ordered Ga₀.₈₇₅Al₀.₁₂₅P [No. 156] by HSE06@PBE -> theoretical direct gap Eg,dir 2.232 eV
yttrium selenide Y₂Se₃ [No. 62], +2% biaxial strain in the (001) plane by rev-vdW-DF2 -> lattice parameter a 11.33 angstrom, unit cell dimension b 4.085 angstrom, cell length c 10.68 angstrom, ρ_calc 5.577 g/cm³, average nearest-neighbor distance 2.913 angstrom, d_min(Y–first shell) 2.877 angstrom; vs measured: unstrained Y2Se3 (Fddd): density 5.13 g/cm³
Nb2O5 [Pmmn] by AM05 -> theoretical direct gap Eg,dir 2.777 eV; vs measured: Nb2O5 (orthorhombic, Pbam): band gap 3.5 eV
Te [No. 12] by r2SCAN+D3(BJ) (remark: doubtful: it relaxed to a cell whose proportions differ from the given one's by over 8%) -> mean atomic volume 31.9 Å^3/atom; vs measured: Te (P3221): volume 33.77 Å³/atom (diffraction)
ScSbSeTe₂, two-dimensional structure, +4% biaxial strain in its plane by GLLB-SC -> hole effective mass mh* harmonically averaged over directions 0.557 m0
cobalt manganese boride CoMnB₂ [No. 38] by PBE -> ρ_calc 6.976 g/cm³, average nearest-neighbor distance 1.972 angstrom, lattice parameter a 2.984 angstrom, unit cell dimension b 2.930 angstrom, cell length c 7.380 angstrom, average distance from the Mn site to its 7 nearest neighbors 2.149 angstrom
MoSTe [R3m], at 4 GPa by LDA -> mean atomic volume 19.1 Å^3/atom
Ga₆TeSe₃S₂, two-dimensional structure by PET-OMat-S+D3(BJ) (machine-learned potential) -> average in-plane Young's modulus of the sheet 67.30 N/m
lithium sodium copper telluride LiNa₂CuTe₂ [No. 187] by PET-OMat-S (machine-learned potential) -> Hill shear modulus 15.97 GPa, isotropic Young's modulus in the Voigt–Reuss–Hill (VRH) scheme 39.79 GPa, stiffness matrix element C11 77.38 GPa, stiffness matrix element C12 28.36 GPa, stiffness matrix element C13 12.62 GPa, stiffness matrix element C33 22.44 GPa
GaBAsSb [R3m] by revPBE -> DOS within ~0.2 eV of EF 0.363 states/eV per atom, mean Fermi speed 8.731 10⁵ m/s
InPS₄ [No. 82], +1.5% biaxial strain in the (100) plane, other dimensions held by r2SCAN -> ΔE vs. the undeformed cell 1.918 meV atom⁻¹, average in-plane stress (tensile positive) 0.789 GPa
NbO2 [C2/m], +2.25% biaxial strain in the (001) plane by WC -> ΔE vs. the undeformed cell 17.18 meV atom⁻¹, average in-plane stress (tensile positive) 8.816 GPa
ordered AlAs₀.₈₇₅Sb₀.₁₂₅ [No. 6], +2.4% uniaxial strain along [010], other dimensions held by TPSS -> theoretical direct gap Eg,dir 1.376 eV
Ni2CuSn [P3m1], -3% biaxial strain in the (0001) plane by PBE -> DOS within ~0.4 eV of EF 0.573 states/eV per atom, ΔE vs. the undeformed cell 23.23 meV atom⁻¹, average in-plane stress (tensile positive) -9.376 GPa
intermetallic MnPtNi₆ [No. 225], +1.5% uniaxial strain along [001] by PBEsol -> ρ_calc 11.01 g/cm³, average nearest-neighbor distance 2.506 angstrom, d_min(Ni–first shell) 2.506 angstrom, longest Ni bond length in the first coordination shell 2.532 angstrom, average strain perpendicular to the loading direction -0.534 %
Li₂SrTaNbO₇ [No. 107] by PBEsol -> lattice parameter a 3.947 angstrom, cell length c 18.08 angstrom, ρ_calc 5.745 g/cm³, average nearest-neighbor distance 2.028 angstrom, d_min(Li–first shell) 2.049 angstrom, longest Li bond length in the first coordination shell 2.054 angstrom